{"compound": "BaInGa3", "space_group": "I-4m2, #119", "method": "r²SCAN", "volume [Å³ per atom]": 24.2}
{"compound": "AlCuN", "space_group": "P4/nmm", "system": "at 12 GPa", "method": "r2SCAN-L", "volume [Å³ per atom]": 9.5}
{"compound": "Mg2PbGeSb4", "space_group": "I-4", "method": "HSE", "volume [Å³ per atom]": 33.7}
{"compound": "ZrSSe", "space_group": "P-3m1, #164", "method": "r2SCAN+D3(BJ)", "volume [Å³ per atom]": 24.1}
{"compound": "CuTe2S", "space_group": "Cm, #8", "method": "HSE", "volume [Å³ per atom]": 24.6}
{"compound": "Pt2SiGe2", "space_group": "Cm", "method": "PET-OMat-S (machine-learned potential)", "volume [Å³ per atom]": 19.0}
{"compound": "CaRh2TlSi", "space_group": "I4mm, #107", "system": "at 5 GPa", "method": "r2SCAN+rVV10+SOC", "volume [Å³ per atom]": 18.2}
{"compound": "Al3ScO6", "space_group": "R-3, #148", "method": "r2SCAN+D3(BJ)", "volume [Å³ per atom]": 9.6}
{"compound": "ZrPt2S5Se", "space_group": "P3m1", "method": "r2SCAN+D3(BJ)", "volume [Å³ per atom]": 20.3}
{"compound": "ZnAlBO4", "space_group": "I-4, #82", "system": "at 12 GPa", "method": "HSE", "volume [Å³ per atom]": 9.5}
{"compound": "ZnHgSn2O6", "space_group": "R3, #146", "method": "SevenNet-l3i5+D3(BJ) (machine-learned potential)", "volume [Å³ per atom]": 12.4}
{"compound": "half-Heusler TiCoSb", "space_group": "F-43m", "method": "r²SCAN", "volume [Å³ per atom]": 16.7}
{"compound": "NbNi5", "space_group": "F-43m, #216", "system": "at 6 GPa", "method": "r2SCAN+rVV10", "volume [Å³ per atom]": 11.2}
{"compound": "rocksalt InP", "space_group": "Fm-3m, #225", "system": "-2.25% uniaxial strain along [111]", "method": "GFN1-xTB (tight binding)", "volume [Å³ per atom]": 20.0, "experiment": "unstrained InP (F-43m): volume = 25.27 Å³/atom (diffraction)"}
{"compound": "chalcopyrite-type BeSiP2", "method": "PET-OMAD-S (machine-learned potential)", "volume [Å³ per atom]": 16.5}
{"compound": "Hg2GeSiAs4", "space_group": "I-4, #82", "method": "HSE", "volume [Å³ per atom]": 24.7}
{"compound": "MgZn7S2O6", "space_group": "P3m1, #156", "method": "GGA-PBEsol", "volume [Å³ per atom]": 13.4}
{"compound": "V2Mn", "space_group": "I4/mmm, #139", "method": "GGA-PBEsol", "volume [Å³ per atom]": 11.9}
{"compound": "Mn2NiPt9", "space_group": "P-3m1, #164", "method": "MACE-MPA-0 (machine-learned potential)", "volume [Å³ per atom]": 15.0}
{"compound": "CoSnCl5F", "space_group": "P1, #1", "method": "HSEsol", "volume [Å³ per atom]": 20.9}
{"compound": "ReO3", "space_group": "P4/mmm, #123", "method": "HSE", "volume [Å³ per atom]": 12.9, "experiment": "ReO3 (Pm-3m): volume = 13.02 Å³/atom (diffraction)"}
{"compound": "MgZn4S5", "space_group": "I-4, #82", "method": "GGA-PBEsol", "volume [Å³ per atom]": 19.9}
{"compound": "Ca3HgF8", "space_group": "Pm-3m, #221", "method": "r²SCAN", "volume [Å³ per atom]": 13.7}
{"compound": "Rb2CsRhF6", "space_group": "Fm-3m, #225", "method": "optB88-vdW", "volume [Å³ per atom]": 20.6}
{"compound": "SnGeSe4", "space_group": "C2/m, #12", "method": "LDA", "volume [Å³ per atom]": 23.1}
{"compound": "CuInW2O8", "space_group": "C2/c", "method": "HSE", "volume [Å³ per atom]": 11.8, "experiment": "volume = 11.68 Å³/atom (diffraction)"}
{"compound": "MgYCo4", "space_group": "F-43m, #216", "method": "HSE", "remark": "doubtful", "volume [Å³ per atom]": 15.5}
{"compound": "Al2Ga2GeSb2Te", "space_group": "C2, #5", "method": "MS0", "volume [Å³ per atom]": 28.0}
{"compound": "Mg3ZnS4", "space_group": "R-3m, #166", "method": "optPBE-vdW", "volume [Å³ per atom]": 17.7}
{"compound": "Cu2HgGeS2Te2", "space_group": "C2, #5", "method": "HSE", "volume [Å³ per atom]": 24.2}
{"compound": "Cs2MgGeTe4", "space_group": "I-42m, #121", "method": "TM", "volume [Å³ per atom]": 37.1}
{"compound": "CdSe", "space_group": "R3m", "system": "-3% uniaxial strain along [1-100]", "method": "r²SCAN", "volume [Å³ per atom]": 28.6, "experiment": "unstrained CdSe (P63mc): volume = 28.05 Å³/atom (diffraction)"}